## Al2NiRh (Pmma, no. 51)
DFT-HSE06 results
calculated band gap: 0.00 eV

## Bi2Ga2In3P3 (R3m, no. 160), in the In3Ga2P3Sb2 lattice
DFT-r2SCAN results
remark: without LO-TO splitting
highest zone-center phonon: 358 cm⁻¹

## BaCuSi2 (R-3m)
PET-OMAD-S (machine-learned potential) results
elastic constant C44: 60.90 GPa
Poisson's ratio (Hill average): 0.268
longitudinal speed of sound in a polycrystal: 4.614 km/s
transverse speed of sound in a polycrystal: 2.599 km/s
elastic Debye temperature: 313.2 K

## AlBa2Co (R3m, no. 160)
DFT-r2SCAN results
formation energy: 0.10 eV per atom

## Cs2LiYI6 (Fm-3m)
DSH results
calculated smallest direct gap: 5.318 eV

## ordered AlP0.75Sb0.25 (Amm2, no. 38)
DFT-r2SCAN results
calculated band gap: 0.67 eV

## Mg2Pb3S5 (R-3m, no. 166), +2% uniaxial strain parallel to [1-100]
DFT (LDA) results
calculated smallest direct gap: 0.544 eV

## BaGe2 (P-3m1, no. 164)
DFT-r2SCAN results
volume: 27.9 Å³ per atom
experiment: BaGe2 (I41/amd): volume = 27.93 Å³/atom (diffraction)

## Au4CuY (R3m, no. 160)
DFT-r2SCAN results
resistivity from phonons at 300 K (in the basal plane): 69.97 μΩ cm
resistivity from phonons at 300 K (along c): 79.00 μΩ cm
electron-phonon coupling constant λ: 0.931
electrons' mean free path at 300 K: 2.749 nm

## SiTaTi (I4/mmm, no. 139), in the ZrTiSi lattice
DFT-HSE06 results
calculated band gap: 0.00 eV

## Fe4NbPd (F-43m, no. 216)
DFT-HSE06 results
bulk modulus: 147 GPa

## FeMn4Ni4 (I4/mmm)
MACE-MPA-0 (machine-learned potential) results
remark: not the ground state
elastic constant C44: 130.5 GPa
highest zone-centre vibration of the computed cell: 215.2 cm⁻¹
Poisson's ratio (Hill average): 0.161
longitudinal speed of sound in a polycrystal: 5.121 km/s
transverse speed of sound in a polycrystal: 3.255 km/s
elastic Debye temperature: 471.4 K